According to HSE06 hybrid DFT, an IrRh$_{2}$CoAl$_{4}$(10-10) slab (R-3m) (4.8 Å slab) has a magnetic moment of 0.19 μB/atom.
According to BEEF-vdW, CeAl (Cmcm) has a magnetic moment of 0.45 μB/atom. Measurements on it find a saturation moment per atom of 0.8 μB (in a saturating field, 2 K, magnetisation at 140 kOe).
According to HISS, the (010) surface of Pd3NiZn2 (Cmmm) (6.3 Å film) has a magnetic moment of 0.16 μB/atom.
According to DFT (PBEsol), a TaMnFeSn(1 1 0) slab (F-43m) (12.9 Å slab) has a magnetic moment of 0.33 μB/atom.